crystal & symmetry & functional & remark & result & experiment \\
\hline
SrCrTeO$_6$ & No. 5 & r2SCAN+U+rVV10 & - & computed minimum direct band gap 1.21 eV & - \\
LiTlO$_2$ & No. 141 & HSE06 & - & computed minimum direct band gap 2.52 eV & - \\
ferroelectric NaNO$_2$ & - & r2SCANh & - & computed minimum direct band gap 4.11 eV; calculated density 2.22 g/cc; formation energy ΔE$_{cp}$ relative to the most competing phases 36 meV per atom & optical gap = 3.14 eV (293.15 K, optical absorption edge), density = 2.17 g/cm³ (293 K, from specific gravity) \\
CsCrCl$_3$ & No. 15 & GGA-PBE & - & computed minimum direct band gap 0.79 eV & - \\
KMgP & P213 & r2SCANh & - & computed minimum direct band gap 2.22 eV; calculated density 1.90 g/cc; formation energy ΔE$_{cp}$ relative to the most competing phases 172 meV per atom & - \\
Na5CoO4F2 & P-1 & HSE06 & - & computed minimum direct band gap 2.72 eV; calculated density 2.89 g/cc & - \\
Li3LaCrN3 & R-3 & r2SCAN+rVV10 & - & computed minimum direct band gap 0.75 eV & - \\
Na$_2$PdH$_4$ & No. 123 & r2SCANh & - & computed minimum direct band gap 1.84 eV; calculated density 2.90 g/cc; formation energy ΔE$_{cp}$ relative to the most competing phases -33 meV per atom & - \\
Bi$_2$Sn$_5$I$_{10}$ & No. 166 & HSE06 & - & computed minimum direct band gap 0.60 eV & - \\
Cu2MgO4 & Fd-3m & GGA-PBEsol & - & computed minimum direct band gap 0.27 eV & - \\
Ba3Ca3TlBi2F & Amm2 & r2SCAN+rVV10 & - & computed minimum direct band gap 0.16 eV & - \\
RbNbF3 & Pm-3m & r²SCAN & - & computed minimum direct band gap 1.26 eV & - \\
LiSr2Mg2As3 & P63/mmc & HSE06 & - & computed minimum direct band gap 2.14 eV & - \\
BaBiF$_6$ & No. 5 & HSE06 & - & computed minimum direct band gap 2.33 eV & - \\
Mg3Al3N5 & R3m & HSE06 & - & computed minimum direct band gap 3.39 eV; calculated density 3.03 g/cc; formation energy ΔE$_{cp}$ relative to the most competing phases 70 meV per atom & Mg3Al3N5 (hexagonal): density = 3.05 g/cm³ \\
TlGaCr2O8 & C2/m & HSE06 & - & computed minimum direct band gap 3.51 eV & - \\
rutile MnO$_2$ & - & HSE06 & - & computed minimum direct band gap 2.15 eV & band gap = 0.26 eV (powder) \\
ZnNiF5 & C2/c & r2SCAN+U & - & computed minimum direct band gap 1.41 eV & - \\
Ho$_2$CuGe$_4$O$_{12}$ & No. 2 & r²SCAN & 4f levels left out & computed minimum direct band gap 2.21 eV & - \\
Na3BiO3 & I-43m & r²SCAN & - & computed minimum direct band gap 3.48 eV & - \\
Na$_3$NdO$_3$ & No. 74 & r²SCAN & 4f levels left out & computed minimum direct band gap 3.00 eV & - \\
AlAuK2As2 & No. 72 & HSE06 & - & computed minimum direct band gap 0.87 eV & - \\
KBe$_2$(BO$_3$)F$_2$ & No. 167 & HSE06 & - & computed minimum direct band gap 8.39 eV & KBe2(BO3)F2 (R32): optical gap = 8.43 eV (UV absorption edge) \\
B3CN3 & R3m & HSE06 & - & computed minimum direct band gap 7.32 eV & - \\
NaSbO3 & Fd-3m & GGA-PBEsol & - & computed minimum direct band gap 1.91 eV & NaSbO3 (ilmenite, R-3): band gap = 3.6 eV \\
NiMnO(AsO$_4$) & No. 15 & r2SCAN+U & - & computed minimum direct band gap 1.04 eV & - \\
KLiSe & No. 129 & r²SCAN & - & computed minimum direct band gap 3.24 eV & - \\
CrVMo2O6 & R3 & r2SCAN+U+rVV10 & - & computed minimum direct band gap 1.61 eV & - \\
LaAgCdSb2 & P3m1 & HSE06 & - & computed minimum direct band gap 1.01 eV & - \\
Hg$_2$PBrCl & No. 12 & HSE06 & - & computed minimum direct band gap 2.80 eV & - \\
La$_2$Y$_4$O$_9$ & No. 12 & GGA-PBE & - & computed minimum direct band gap 3.99 eV & - \\
AgHgMnCl$_5$ & No. 9 & r2SCAN+rVV10 & - & computed minimum direct band gap 1.84 eV & - \\